When LiCu2O2 (Pnma) is measured, the ordered moment is 0.85 μB (for Cu, give or take 0.15, the largest in an elliptical helix, the least 0.45 μB, at 12 K, by NMR and neutron diffraction, on a single crystal). Calculations on the lithium copper oxide LiCu2O2 (Cmcm) with r²SCAN yield a largest atomic moment of 0.46 μB, a magnetisation of 0.00 T, a size of the spin polarisation at Fermi level of 0.0 % and a lead of parallel spins over the best other order of -58 meV per magnetic atom.
With r²SCAN+U, we obtain for CoAsO4 (Imma) a largest atomic moment of 2.98 μB, a magnetisation of 0.00 T and a lead of parallel spins over the best other order of -33.1 meV per magnetic atom.